Task: estimate the CAM-B3LYP result for wurtzite boron phosphide.
Answer: theoretical band gap 4.76 eV
Experiment gives BP (F-43m) a band gap of 2.1 eV (indirect).

Task: estimate the LDA result for tetragonal germanium dioxide (+2.25% shear strain between [001] and [110]).
Answer: theoretical band gap 1.77 eV
In experiments on unstrained GeO2 (rutile, P42/mnm), the band gap is 4.68 eV (10 K, optical absorption).

Q: What does SCAN give for Sn3SiGe4 (Amm2)?
A: The theoretical band gap is 0.00 eV.

Task: estimate the HSE06 result for wurtzite CdS (P63mc) (at 6 GPa).
Answer: theoretical band gap 2.19 eV
In the lab, CdS (hexagonal, P63mc) at ambient pressure shows a band gap of 2.42 eV.